Calculated properties

Task: estimate the PET-OMAD-S (machine-learned potential) result for In2Ag2Au (Aea2).
Answer: atomic volume 21 Å³/atom

Task: estimate the PBE result for NiPdCo2 (Pmmm).
Answer: atomic volume 12 Å³/atom

Task: estimate the MACE-MPA-0+D3(BJ) (machine-learned potential) result for SnSb2O6 (R3) (under uniaxial strain of +1% in the [11-20] direction).
Answer: atomic volume 15 Å³/atom

Q: What does MACE-MPA-0 (machine-learned potential) give for RuSi (Fm-3m) (under 4.5 GPa pressure)?
A: The atomic volume is 14 Å³/atom.

Q: What does PBE give for PbCdSTe (R3m)?
A: The atomic volume is 28 Å³/atom.

Task: estimate the RPBE result for rhombohedral GeSe (remark: doubtful: it relaxed to a cell whose proportions differ from the given one's by over 8%).
Answer: atomic volume 25 Å³/atom
When GeSe (Pnma) is measured, the volume is 22.91 Å³/atom (diffraction).

Task: estimate the r²SCAN result for HgAu (P63/mmc).
Answer: atomic volume 23 Å³/atom

Q: What does EAM (force field) give for Al2PtCo (P3m1) (remark: doubtful: it relaxed to a cell whose proportions differ from the given one's by over 8%)?
A: The atomic volume is 15 Å³/atom.